Simulation summary

HSEsol gives GaBP2 (R3m) (-1.5% biaxial strain in the (0001) plane) a computed band gap of 0.9 eV.

DFT-HSE06 predicts that Pb2SnTiO6 (P4/mmm) has a computed band gap of 3.0 eV.

r2SCAN+D4 predicts that alpha-NaAlO2 (R-3m) has a computed band gap of 6.0 eV.

DFT-HSE06 predicts that MgHg4S5 (I-4) (+3% uniaxial strain along [110]) has a computed band gap of 1.1 eV.

DFT-r2SCAN gives In3GaTe3Se (Immm) (+2.4% uniaxial strain along [100]) a computed band gap of 0.0 eV.

DFT-PBEsol predicts that Cd5S4Te (I-4m2) (on the lattice of Hg5S4Te) has a computed band gap of 0.4 eV. As measured, CdS0.8Te0.2 (alloy) has an optical gap of 2.0 eV (film, direct allowed transition, Tauc plot).

GW (G0W0 from LDA) predicts that zinc-blende CdTe (F-43m) (-3% biaxial strain in the (001) plane) has a computed band gap of 1.4 eV. Experimentally, unstrained CdTe (sphalerite, F-43m) has a band gap of 1.5 eV (at Γ).

HSE06@PBE predicts that TaO2F (P42/mmc) (-0.8% biaxial strain in the (100) plane) has a computed band gap of 4.0 eV. Experimentally, unstrained TaO2F (Pm-3m) has an optical gap of 4.1 eV (powder, diffuse reflectance).

GW (G0W0 from PBE) predicts that BC2N (Pmm2) (-1.5% biaxial strain in the (100) plane) has a computed band gap of 3.1 eV. As measured, unstrained BC2N (phase not stated) has a band gap of 2.0 eV.

HSE06@PBE predicts that Mg2Pb4S5Se (P3m1) has a computed band gap of 1.9 eV.

PBE0@PBE gives low cristobalite (SiO2) a computed band gap of 8.2 eV. Measurements on SiO2 (amorphous, fused silica) find a band gap of 8.7 eV.

rVV10 predicts that W2MoGeSi5 (Cm) has a computed band gap of 0.0 eV.

DFT-r2SCAN gives K2Na2OI2 (I4/mmm) a computed band gap of 2.0 eV.

PBE0@PBE predicts that hexagonal BN (-1.5% uniaxial strain along [1-100]) has a computed band gap of 5.6 eV. Measurements on unstrained BN (hexagonal, P63/mmc) find a band gap of 6.4 eV (approximate).

DFT-PBE predicts that Cs2Sn2Cl3Br3 (Cm) (on the lattice of Cs2Ge2Cl3Br3) has a computed band gap of 0.0 eV. Measurements on unstrained CsSnCl1.5Br1.5 (alloy, Pm-3m) find a band gap of 2.26 eV (diffuse reflectance).

vdW-DF-cx predicts that BiI (F-43m) has a computed band gap of 0.0 eV. In experiments on BiI (C2/m), the band gap is 0.14 eV (ARPES on cleaved).

DFT-PBE predicts that BaHgO2 (R-3m) (+2.4% uniaxial strain along [1-100]) has a computed band gap of 2.3 eV.

HSE06@PBE predicts that rutile-type ZrO2 (+1% biaxial strain in the (001) plane) has a computed band gap of 5.6 eV. Experiment gives ZrO2 (phase not stated) a band gap of 5.8 eV (gate oxide).

HSE06@PBE gives InGaAl2Sb4 (Pmm2) a computed band gap of 1.1 eV.

PBE0 gives MgYGaSnN4 (Pm) a computed band gap of 2.7 eV.

DFT-r2SCAN gives NiAgAl2 (R3m) (-3% biaxial strain in the (0001) plane) a computed band gap of 0.0 eV.

GW (G0W0 from PBEsol) predicts that SnO2 (P42/nmc) has a computed band gap of 1.8 eV. As measured, SnO2 (rutile, P42/mnm) has a band gap of 3.54 eV (298 K, direct).

DFT-PBE gives RbLiNb2O6 (R3) a computed band gap of 4.0 eV.

HSE06@PBE predicts that SiC (P3m1) (+1.2% biaxial strain in the (10-10) plane) has a computed band gap of 2.5 eV. When unstrained SiC (phase not stated) is measured, the band gap is 2.86 eV (298 K, one of two polymorphs).